crystal & space group & case & theory & remark & result & measured \\
\hline
Ca5Ga2P4 & #64 & - & DFT (PBEsol) & - & mean atomic volume 26.2 A^3/atom & - \\
CBr3F3Ge & #12 & - & r2SCAN+D3(BJ) & - & computed bandgap 3.87 eV & - \\
TlTaF6 & #166 & - & hybrid DFT (HSE06) & - & computed bandgap 7.23 eV & - \\
Ti3NbRu3Co & #99 & - & BLYP & doubtful: the run may have ended in a false, metastable or unconverged electronic or spin state & net magnetic moment μ 0.00 μB per atom & - \\
AgAu7CuSn2 & Cm & -2.25% uniaxial strain along [100] & DFT (LDA) & - & DOS within ~0.4 eV of E_F 0.312 states/eV per atom & - \\
ordered Mg0.5Cd0.5Te & #38 & [010] axis strained uniaxially by +2% & SOGGA & - & strong-absorption onset (α = 10 μm⁻¹) 2.480 eV; reflectivity R(λ = 589 nm) 27.49 %; refractive index at a wavelength of 589 nm 3.192; Im(ñ) at 589 nm 0.190; refractive index at a wavelength of 193 nm 1.131; Im(ñ) at 193 nm 2.441 & - \\
Mn2Co4AlSn & #166 & - & PET-OMat-S (machine-learned potential) & without LO-TO splitting & maximum zone-center phonon frequency (no LO-TO splitting) 338 cm-1 & - \\
Ta2NbW5 & #38 & - & HSE12s+SOC & - & DOS within ~0.4 eV of E_F 0.461 states/eV per atom & - \\
Ni2CuSn & #123 & at the lattice parameters of Pd2CuSn & DFT (PBEsol) & - & S-wave velocity of the polycrystalline material 2.065 km s⁻¹; Debye temperature (elastic) 277.4 K & - \\
Ru3Co2Al5 & #166 & - & BEEF-vdW & doubtful: it includes the strain energy of another functional's geometry & heat of formation -0.65 eV per atom & - \\
ordered Be3Cd0.5Hg0.5Te4 & #216 & - & DFT (r2SCAN) & - & effective mass of electrons 0.15 m₀ & - \\
C28H32ZnO9 & C2 & - & DD-r2SCANH & - & computed lowest direct bandgap 5.321 eV & - \\
Li8Sn & #139 & - & OFR2 & doubtful: the cell isn't fully relaxed & DOS within ~0.2 eV of E_F 0.358 states/eV per atom & - \\
SnPt3S4Se4 & #156 & - & GFN1-xTB (tight binding) & - & DOS within ~0.4 eV of E_F 0.450 states/eV per atom & - \\
Sc2RuAu & #221 & - & PET-OMAD-S (machine-learned potential) & - & S-wave velocity of the polycrystalline material 2.278 km s⁻¹; Debye temperature (elastic) 294.5 K & - \\
SnPtS4 & #109 & - & hybrid DFT (HSE06) & - & DOS within ~0.4 eV of E_F 0.198 states/eV per atom & - \\
Mn3CoFe6Ni6 & #107 & [001] axis strained uniaxially by +1.5% & MEAM (force field) & - & mean atomic volume 11.6 A^3/atom & - \\
TaCrSi3C5 & P3m1 & - & PET-OMat-S (machine-learned potential) & - & lowest optical-branch frequency at the BZ center (negative for an imaginary mode) 64.17 cm-1 & - \\
ZnZrO3 & R3c & - & rigid-ion Morse (force field) & - & K_0 180 GPa & - \\
ordered Mg0.5Hg0.5SnAs2 & #82 & - & DFT (r2SCAN) & - & heat of formation -0.23 eV per atom & - \\
B2Al2NP3 & #156 & [11-20] axis strained uniaxially by +0.5% & r2SCAN+D3(BJ) & - & DOS within ~0.2 eV of E_F 0.039 states/eV per atom & - \\
AuZn2Ag & #123 & - & DFT (r2SCAN) & - & stiffness matrix element C13 115.1 GPa; stiffness matrix element C33 127.3 GPa; stiffness matrix element C44 57.45 GPa; Hill-averaged Poisson ratio 0.403 & - \\
CaOsF6 & #166 & - & SCAN+rVV10 & - & maximum spin magnetic moment on a single atom 1.609 μB & - \\
CoPdAu2In & #156 & [0001] axis strained uniaxially by +2% & vdW-DF-C09 & - & net magnetic moment μ 0.00 μB per atom & - \\
MgSc2Ni & #123 & - & MACE-MPA-0 (machine-learned potential) & - & mean atomic volume 19.8 A^3/atom & - \\
La4PbAsTe2 & #10 & - & MACE-MPA-0 (machine-learned potential) & - & K_0 49 GPa & - \\
TmMn2Ge2 & I4/mmm & +3% biaxial strain in the (110) plane & rMS-RPBEl & - & DOS within ~0.2 eV of E_F 1.325 states/eV per atom; spin polarization ratio near the Fermi energy -76.65 %; maximum spin magnetic moment on a single atom 2.475 μB & unstrained TmMn2Ge2 (I4/mmm): ordered moment 6.63 μB (polycrystal, for Tm, 2 K, neutron powder diffraction) \\
ordered Mo0.5W0.5ZrS4 & #156 & - & r2SCAN+D3(BJ) & - & volumetric mass density 4.957 g/cm3; average distance from each atom to its closest neighbor 2.487 Å; cell length a 3.357 Å; cell length c 24.67 Å; avg. NN distance at the Mo site (6 neighbors) 2.450 Å & - \\
In5SnSb2AsTe & #1 & +3% (001) biaxial strain & DFT (r2SCAN) & - & energy relative to the unstrained structure 12.56 meV atom⁻¹; mean in-plane stress (negative in compression) 1.943 GPa & - \\
CS14 & R-3m & at 4.5 GPa & r2SCAN+D3(BJ)-ATM & - & mean atomic volume 20.9 A^3/atom & CS14 (R-3m) at ambient pressure: volume 25.30 Å³/atom (diffraction) \\
CeFeGe2 & #63 & - & MS0 & - & heat of formation -0.47 eV per atom & - \\
Pt2Sn5 & #166 & - & DFT (PBEsol) & - & heat of formation -0.37 eV per atom & - \\